Simulation summary

Ba$_2$CuMoSe$_6$ (I4/m, tetragonal) by PBEsol -> ΔH$_f$ -0.89 eV atom⁻¹
B2 NiAl (Pm$\bar{3}$m, cubic), -1% biaxial strain parallel to (110) by PBE -> atomic volume 11.9 A^3/atom [expt.: unstrained NiAl (Pm-3m): volume 11.96 Å³/atom (diffraction)]
MgVAsO$_6$ (Cm, monoclinic), at p = 3 GPa by PBEsol -> atomic volume 10.5 A^3/atom
rutile TiO$_2$ (P4$_2$/mnm, tetragonal), +2.4% biaxial strain parallel to (110) by r2SCAN (remark: doubtful) -> electron effective mass m* 0.91 m₀ [expt.: unstrained TiO2 (anatase, I41/amd): electron mass 1 m_e (smallest effective mass, slightly oxygen-deficient)]
D03 Fe3Ga (Fm-3m) by PBE -> lowest ω$_{opt}$(Γ) (< 0 if imaginary) 191.8 1/cm
Pb$_2$CaMoO$_6$ (Fm$\bar{3}$m, cubic) by PBEsol -> electron effective mass m* 0.69 m₀
Pb$_2$BiTaO$_6$ (P4/mmm, tetragonal) by SCAN -> N(E) within ~0.2 eV of E$_F$ 0.206 states/eV per atom
Mg$_7$HgSe$_6$Te$_2$ (Amm2, orthorhombic) by PBEsol -> calculated minimum direct band gap 1.397 eV
BP (P63/mmc) by HSE06 -> calculated band gap 0.00 eV [expt.: BP (adamantine, F-43m): band gap 2.0 eV (300 K)]
CdZnSe$_2$ (P3m1, trigonal) by HSE06@PBE -> calculated band gap 1.45 eV [expt.: CdZnSe2 (alloy, F-43m): band gap 2.1 eV (experimental value quoted from Adachi's 2009 compilation)]
LiNb$_2$O$_5$ (Pnma, orthorhombic), using the LiV$_2$O$_5$ cell parameters by optB88-vdW (remark: doubtful: a missing or small moment may come from starting with too little spin, or none) -> N(E) within ~0.4 eV of E$_F$ 0.302 states/eV per atom
Ga$_3$AlN$_3$Sb (Pmm2, orthorhombic) by PET-MAD-S 1.6 (machine-learned potential) (remark: doubtful: it relaxed to a cell whose proportions differ from the given one's by over 8%) -> ΔH$_f$ -0.52 eV atom⁻¹
Si2GeO6 (C2), +2.25% biaxial strain in the (001) plane, other dimensions held by PBEsol -> ⟨d$_{NN}$⟩ 1.651 Å
Sn$_5$GeSi$_4$ (Imm2, orthorhombic), -2% biaxial strain parallel to (001) by HSE06@PBE -> calculated band gap 0.71 eV
ScGa$_2$AlO$_6$ (R3, rhombohedral) by PBE -> crystallographic density D$_x$ 4.983 g/cm^3, ⟨d$_{NN}$⟩ 1.945 Å, cell length a 5.076 Å, lattice parameter c 13.77 Å, average of the 6 shortest interatomic distances from the Ga site 2.049 Å
Ta$_2$AlGe (Immm, orthorhombic), using the Ta$_2$SiGe cell parameters by PBE -> N(E) within ~0.2 eV of E$_F$ 0.449 states/eV per atom, mean Fermi speed 5.783 10⁵ m/s
SiGe (F$\bar{4}$3m, cubic), using the SiSn cell parameters by LDA (remark: without LO-TO splitting) -> highest Γ-point phonon frequency 323 1/cm [expt.: Si0.5Ge0.5 (diamond-type random alloy, Fd-3m): highest zone-centre phonon 490 cm⁻¹ (film, 300 K, Raman scattering)]
RuCuAl$_4$ (Cmmm, orthorhombic), +2% biaxial strain parallel to (100) by PET-MAD-S 1.6 (machine-learned potential) -> energy relative to the unstrained structure 7.788 meV atom⁻¹, average in-plane stress (tensile positive) 4.361 GPa
zinc-blende ZnS (F-43m) by HSE06@PBE -> calculated band gap 3.31 eV [expt.: band gap 3.54 eV (sphalerite, 298 K)]
Cd$_2$SnMgO$_4$ (P4mm, tetragonal) by MACE-MPA-0 (machine-learned potential) (remark: without LO-TO splitting) -> highest Γ-point phonon frequency 583 1/cm
Co$_3$O$_4$ (Fd$\bar{3}$m, cubic), at p = 4.5 GPa by optB88-vdW -> magnetic moment 0.00 μB per atom
Ag$_3$CdNiSe$_4$ (P$\bar{4}$3m, cubic), antiferromagnetic order between adjacent (001) planes by RPBE -> N(E) within ~0.4 eV of E$_F$ 0.780 states/eV per atom, maximum local spin moment 0.939 Bohr magnetons
Ti$_2$NbN$_3$ (Immm, orthorhombic), +1.5% strain applied along the [100] axis by PBE -> atomic volume 10.1 A^3/atom
Ta$_2$NbMoCo$_8$ (P3m1, trigonal), +2.4% biaxial (0001) strain at constant perpendicular cell length by PBE -> N(E) within ~0.4 eV of E$_F$ 1.538 states/eV per atom, spin polarization P close to the Fermi level -13.97 %, maximum local spin moment 1.284 Bohr magnetons, average in-plane stress (tensile positive) 10.86 GPa
L10 NiFe, at p = 20 GPa by PBE (remark: doubtful) -> spin polarization P close to the Fermi level -19.88 %
RuPdZnPb (P4mm), +0.8% biaxial strain in the (001) plane by PBEsol (remark: without LO-TO splitting) -> highest Γ-point phonon frequency 184 1/cm
LiCaAlF$_6$ (P$\bar{3}$1c, trigonal), +1.5% biaxial strain parallel to (0001) by PBEsol -> energy relative to the unstrained structure 1.294 meV atom⁻¹, average in-plane stress (tensile positive) 1.586 GPa
TaNbCo$_4$ (F$\bar{4}$3m, cubic) by MACE-MPA-0 (machine-learned potential) -> ΔH$_f$ -0.19 eV atom⁻¹
Sc$_5$InN$_6$ (C2/m, monoclinic) by r2SCAN -> calculated minimum direct band gap 0.919 eV
AgTlSTe (P1) by PET-OMat-S (machine-learned potential) -> bulk modulus B 37 GPa
cubic perovskite PbZrO$_3$ by PBEsol -> calculated minimum direct band gap 2.370 eV
Pt6GeAl (P4/mmm), at 1.5 GPa by PBEsol -> atomic volume 14.7 A^3/atom